At the DFT-r2SCAN level, Mg4HfAl3B4 in P3m1 shows an average volume per atom of 15 A^3/atom. According to r2SCAN+rVV10, Cs2Br3Cl3 in P21/m has an average volume per atom of 35 A^3/atom. At the r2SCAN+rVV10 level, YBr4O2(ClO2) in P-1 shows an average volume per atom of 21 A^3/atom. At the DFT-r2SCAN level, HgInAlTe4 in I-4 shows an average volume per atom of 35 A^3/atom. According to r2SCAN+rVV10, silicon monoselenide in Cmcm has an average volume per atom of 25 A^3/atom. At the DFT-HSE06 level, AlSnSbO6 in P312 shows an average volume per atom of 10 A^3/atom. According to DFT-r2SCAN, Cu7Al16 in Fm-3m has an average volume per atom of 16 A^3/atom. According to r2SCAN+D4, lithium tetrachloroiodate in C2/c has an average volume per atom of 25 A^3/atom. At the r2SCAN+D4 level, boron trihydroxide in P-1 shows an average volume per atom of 9 A^3/atom. As measured, H3BO3 (P32) has a volume of 9.79 Å³/atom (297 K, diffraction). At the DFT-r2SCAN level, Ba3In2WO9 in P-3m1 shows an average volume per atom of 14 A^3/atom. At the r2SCAN+D4 level, HfS3 in P21/m shows an average volume per atom of 21 A^3/atom. At the DFT-r2SCAN level, LiLa2HO3 in Immm shows an average volume per atom of 12 A^3/atom. According to DFT-r2SCAN, NaBiP2Se6 in P21 has an average volume per atom of 26 A^3/atom. According to DFT-r2SCAN, Li2NbN2 in P63/mmc has an average volume per atom of 9 A^3/atom. According to DFT-r2SCAN, Zn2TeS in I-42d has an average volume per atom of 24 A^3/atom. At the DFT-r2SCAN level, Cs2Li2HfTe4 in C2/m shows an average volume per atom of 34 A^3/atom. At the DFT-r2SCAN level, CsSbAsF7 in P-1 shows an average volume per atom of 19 A^3/atom. At the DFT-r2SCAN level, BaMoO4 in P3 shows an average volume per atom of 21 A^3/atom. When BaMoO4 (I41/a) is measured, the volume is 16.67 Å³/atom (298 K, diffraction). According to DFT-r2SCAN, gallium(III) phosphate in P21/c has an average volume per atom of 13 A^3/atom. Experimentally, GaPO4 (P3121) has a volume of 12.60 Å³/atom (173 K, diffraction). At the DFT-r2SCAN level, Na3AgSn2O6 in C2/m shows an average volume per atom of 12 A^3/atom. At the DFT-r2SCAN level, Rh6In2Sn3B2 in P-62m shows an average volume per atom of 16 A^3/atom. According to DFT-r2SCAN, CaCo2PtO6 in Cmcm has an average volume per atom of 12 A^3/atom. According to r2SCAN+rVV10, Sn3Se2S4 in P-3m1 has an average volume per atom of 24 A^3/atom. At the DFT-r2SCAN level, SrP2 in P21/c shows an average volume per atom of 25 A^3/atom.